Calculated properties

[PET-OMat-S (machine-learned potential)] L12 TiIr3 in Pm-3m, at 8 GPa: volume = 14.2 Å³ per atom; vs experiment: TiIr3 (Pm-3m) at ambient pressure: volume = 14.21 Å³/atom (diffraction)